First-principles data

- BN (space group F-43m), +1.5% shear strain between [110] and [001]: LDA computed lowest direct band-gap energy E_dir 8.576 eV [experimental value: BN (hexagonal (layered), P63/mmc): smallest direct gap = 6.42 eV (film, 300 K, photocurrent excitation spectroscopy)]
- PSeCl (space group P21/m): TASK computed lowest direct band-gap energy E_dir 0.948 eV
- NaPt2Te3 (space group R-3m): r²SCAN computed lowest direct band-gap energy E_dir 0.455 eV
- MgGeN2 (space group R-3m), +1% uniaxial strain along [11-20]: PBEsol computed lowest direct band-gap energy E_dir 2.785 eV [experimental value: MgGeN2 (Pna21): band gap = 4.28 eV (film, optical transmittance)]